| crystal | space group | system | theory | remark | E$_f$ [eV/atom] | experiment |
|---|---|---|---|---|---|---|
| PbHf$_2$SiO$_8$ | Imm2 | - | GGA-PBE | doubtful: it includes the strain energy of another functional's geometry | -2.42 | - |
| BaFe$_2$HfO$_6$ | R32 | - | r²SCAN | not the ground state; doubtful: it includes the strain energy of another functional's geometry | -2.37 | - |
| GaAl$_7$P$_8$ | Pm | - | r²SCAN | - | -0.71 | - |
| InBN$_2$ | R3m | - | rev-vdW-DF2 | - | 0.05 | - |
| TaNbP$_2$ | P$\bar{6}$m2 | - | rSCAN | doubtful: it includes the strain energy of another functional's geometry | -1.09 | - |
| Hf$_2$NS | Pmm2 | - | MS2 | - | -1.42 | - |
| Ru5PdGe2Si | Amm2 | - | GGA-PBE | doubtful: it includes the strain energy of another functional's geometry | -0.12 | - |
| Ti2TaCo6Al3 | Pmm2 | - | LDA | doubtful: it includes the strain energy of another functional's geometry | -0.42 | - |
| MoReS$_4$ | - | 2D sheet | GGA-PBEsol | - | -0.67 | - |
| CdHgZnTe$_3$ | P3m1 | - | PBEsol+D3 | doubtful: it includes the strain energy of another functional's geometry | -0.23 | - |
| GeSi$_{15}$ | Amm2 | - | PET-OMAD-S (machine-learned potential) | - | 0.00 | - |
| Ba$_2$NaReO$_6$ | Fm$\bar{3}$m | - | GGA-PBE | - | -2.31 | - |
| In$_2$AlNAs$_2$ | I$\bar{4}$m2 | - | PET-MAD-S 1.6 (machine-learned potential) | - | -0.24 | - |
| Mg2Sn3S4Se | Imm2 | - | PET-OMat-S (machine-learned potential) | - | -0.74 | - |
| B2 RhAl | - | - | LDA | - | -1.08 | formation enthalpy -212.7 kJ/mol (powder, direct synthesis calorimetry) |
| SrZnO$_2$ | Pnma | - | GGA-PBE | - | -2.07 | - |
| YAg2ScH8 | I-4 | - | GGA-PBEsol | - | -0.27 | - |
| AlSbO$_4$ | P3$_2$21 | - | PBE+D3(BJ) | - | -1.70 | - |
| C$_3$Si | R3m | - | TPSS | - | 0.36 | - |
| Au$_2$P | Fd$\bar{3}$m | - | PET-OMat-S (machine-learned potential) | - | 0.61 | - |
| Si$_3$GeSn$_2$ | Imm2 | - | RPBE | doubtful: it includes the strain energy of another functional's geometry | 0.15 | - |
| Ni$_2$ZrGeN$_4$ | Cm | - | optB88-vdW | - | -0.15 | - |
| RuIr$_3$O$_8$ | R$\bar{3}$ | - | r²SCAN | - | -0.94 | - |
| MgZn3Se4 | Pm-3m | - | GGA-PBE | - | -0.65 | - |